compound  space group  theory  remark  volume per atom [Å³/atom]  experiment
Bi2Te2Se  Immm  r²SCAN+SOC  -  34.5  -
Hf2CSi  P63/mmc  mBEEF  -  15.1  -
BaCu2P2  I4/mmm  DFT (PBEsol)  -  18.4  -
orthorhombic K₃AgO₂  Ibam  r2SCAN meta-GGA  -  20.3  K3AgO2 (P212121): volume = 21.24 Å³/atom (diffraction)
cubic TiNbCr₄  F4̄3m  MACE-MPA-0 (machine-learned potential)  -  13.8  -
Ti2MoAl3  P2/m  HSE06 hybrid DFT  -  15.5  -
orthorhombic ZrTiN₂O  Fmm2  r2SCAN meta-GGA  -  15.9  -
antiperovskite Sr3PbO  Pm-3m  r²SCAN0  doubtful: the cell isn't fully relaxed  27.4  volume = 27.32 Å³/atom (diffraction)